Calculated properties

| Compound | Symmetry | Case | measured | Functional | Remark | Result |
|---|---|---|---|---|---|---|
| RaSi₂O₅ | C2/c | - | - | G₀W₀@r2SCAN (with r2SCAN's spin-orbit coupling added) | - | calculated lowest direct G₀W₀ quasiparticle gap including SOC 7.63 eV; calculated minimum direct gap minus fundamental gap from G0W0 with spin-orbit coupling 0.00 eV |
| Au₇Cu₃ | P4/mmm | - | - | DFT (PBEsol) | - | ΔHf -0.04 eV per atom |
| Al₅Sc₃O₁₂ | Ia-3d | - | - | r2SCAN meta-GGA | - | BTE-calculated LTC along the a axis at 300 K using r2SCAN 5.18 W/mK; lattice thermal conductivity along the b axis at 300 K (BTE, r2SCAN) 5.18 W/mK; c-axis lattice thermal conductivity at 300 K from the Boltzmann transport equation with r2SCAN 5.18 W/mK; Λ at κ_cum/κL = 0.5 (r2SCAN phonon BTE, 300 K) 37.8 nm; 4ph scattering rate Γ_4ph normalised by the total rate for heat-carrying modes at 300 K (BTE with r2SCAN force constants) 4.8 %; max. principal κL (300 K, BTE, r2SCAN) 5.18 W/mK |
| Sn₃CoMn₂ | Cmmm | - | - | r2SCAN meta-GGA | - | magnetic moment 1.36 μ_B/atom |
| ordered Hg₀.₇₅Zn₀.₂₅Te(102) surface | I-42m | - | - | r2SCAN+rVV10 | - | specific surface energy 0.30 J/m² |
| CuLaBaTe₃ | Cmcm | - | - | HSE06 hybrid DFT | - | calculated band-gap energy 1.40 eV |
| LiTiO(AsO₄) (lithium titanyl arsenate) | Pnma | - | - | HSE06 hybrid DFT | - | static relative permittivity 12.1 |
| GaSbO4 | P21/c | element: Ga | - | harmonic phonons in HSE06 (as a correction to r2SCAN's) | - | rms vibrational amplitude of gallium along a single axis at 0 K with the HSE06 hybrid functional 0.0362 Å; rms vibrational amplitude of gallium along a single axis at 298 K with the HSE06 hybrid functional 0.062 Å |
| BaY2(TeO3)4 | P-1 | - | - | r2SCANh | - | high-frequency dielectric constant 3.25; lowest zone-centre optical mode frequency 16 cm-1; maximum zone-center phonon frequency with LO-TO splitting 835 cm-1 |
| MnFe2Sn3 | Cmmm | (110) surface | - | r2SCAN meta-GGA | - | specific surface energy 1.00 J/m² |
| Ba3Lu4O9 | R32 | - | - | r2SCAN0, of the electrons alone, at long wavelengths | - | linear birefringence 0.030; RI 1.903 |
| WTiCa₂O₆ | P2₁/c | - | - | r2SCAN+U+rVV10, with HSE06's ε∞ | - | maximum zone-center phonon frequency with LO-TO splitting 763 cm-1; total hyperbolic bandwidth 193 cm-1 |
| Ag2BeGeS4 | I-4 | - | - | G₀W₀@r2SCAN, with spin-orbit coupling where it matters, averaged at 300 K, over all directions | - | G₀W₀ mean hole effective mass mh* 1.189 m0 |
| Mg3CdSe4 | P-43m | - | - | DD-RSH-CAM with spin-orbit coupling | - | calculated band-gap energy 3.72 eV |
| Nb2S9 | P-1 | - | - | r2SCAN+rVV10 | - | cell volume per atom 22.4 A^3/atom |
| FeSi-type RuSi | P213 | start: r²SCAN | band gap 0.26 eV (electrical transport) | G₀W₀@r2SCAN | - | minimum direct gap from r²SCAN-based G₀W₀ 0.56 eV; difference between the direct and fundamental band gaps (G0W0 from r2SCAN) 0.12 eV |
| W₂La₂O₉ | P2₁/c | - | - | r2SCAN+U | - | ρ 7.57 g cm⁻³; decomposition energy (negative if stable) -31 meV/atom |
| Sc₄GeS₂ | Cmcm | - | - | r2SCAN+rVV10 | - | ρ 3.90 g cm⁻³; decomposition energy (negative if stable) 30 meV/atom; cohesive energy Ec 5.43 eV per atom; DOS(EF) 0.64 per eV per atom |
| In₂Ba₄Te₂Se₅ | P4/mbm | - | - | AMSET without the carriers' screening of phonons (r2SCAN's bands fitted to HSE06's, with spin-orbit coupling) | - | electron mobility at 600 K (AMSET) 1 cm²/Vs; AMSET-calculated power factor (PF) at 600 K, maximised over electron concentration 2.2 μW/(cm K²); S (AMSET, ne = 10¹⁹ cm⁻³, T = 600 K) -527 μV/K; zT_max (n-type, 600 K, assumed κ_lat) 0.13; electron drift mobility along the second-best axis at T = 600 K from AMSET 0.0 cm²/Vs; 1/τ_POP (electrons, pure crystal, 600 K) 772.5 per ps |
| Pd₂Sr₃As₃ | Cmcm | gap: HSE06 | - | r2SCAN, with independent particles | - | layer thickness d (OD = 3, λ = 193 nm) 68 nm; film refractive index at 193 nm 1.60; optical constant k of the film at 193 nm 1.59 |
| VReO4 | C2/m | - | - | r2SCAN meta-GGA | - | modulus of rigidity (G) 126 GPa; Young's modulus (Y) 325 GPa |
| CuZn2GaTe4 | I-42m | - | - | r2SCAN meta-GGA | - | magnetic moment 0.00 μ_B/atom |
| AlGa₂P₃(101) surface | I-4m2 | - | - | r2SCAN meta-GGA | may be polar | specific surface energy 1.28 J/m² |
| V₂GdO₄ | I4₁/amd | - | - | Boltzmann equation in r2SCAN | without scattering by electrons or spins | lattice thermal conductivity anisotropy κ_max/κ_min at 300 K (r2SCAN) 1.26; r2SCAN phonon thermal conductivity κph in the direction of poorest heat conduction at 300 K 5.99 W/mK; r2SCAN BTE lattice thermal conductivity at 300 K, averaged over x, y and z 7.03 W/mK |